C4H10O3S (P21/c): theory against experiment

Volume: calculated: r²SCAN+rVV10 8.41 Å³/atom | measured: 8.80 Å³/atom (150 K, diffraction)